Within r²SCAN, KMnAs in P4/nmm is found to have a largest atomic moment of 4.09 μB, a magnetisation of 0.00 T and a lead of parallel spins over the best other order of -368 meV per magnetic atom. Experimentally, KMnAs (P4/nmm) has an ordered moment of 4.03 μB (powder, for Mn, 14 K, neutron diffraction).